formula, symmetry, system, functional, remark, net spin moment [Bohr magnetons per atom], measured
MnCu₄ZnInGa, P4mm, 2:2 superlattice, HISS, -, 0.54, -
ZrMnZn₃Hg, R3m, -, r²SCAN, -, 0.32, -
Ca₄Co₃Ir₃Pb₂, R-3m, 1:1 superlattice, BEEF-vdW, -, 0.27, -
CrWMn₂O₈, Amm2, 1:1 superlattice, r²SCAN, -, 0.83, -
Zr₄Co₃Ga, P4/mmm, -, r²SCAN, -, 0.44, -
MnFeCo₆Ga₄, Cmmm, 1:1 superlattice, r²SCAN, -, 0.95, -
BaSrFeRuO₆, F-43m, 1:1 superlattice, PBEsol+SOC, not the ground state, 0.46, -
Li₂MnBr₂Cl₂, Pmm2, 2:2 superlattice, GGA-PBEsol, -, 0.71, -
CrSCl, -, "two-dimensional crystal, 2L, θ = 180°, Cl atop Cl", LDA (VWN), -, 1.00, -
MnCo3, P4/mmm, -, r²SCAN, -, 2.22, "Co0.75Mn0.25 (alloy, Fm-3m): saturation moment per atom 0.5 μB (magnetisation)"
L12 FePt₃, Pm-3m, -, GGA-PBEsol, not the ground state, 1.07, "FePt3 (disordered, Fm-3m): saturation moment per atom 1 μB (disordered by plastic deformation, 24.9 at.% Fe)"
TiNbCu₄Al₂, P4/mmm, 1:1 superlattice, GGA-PBEsol, -, 0.07, -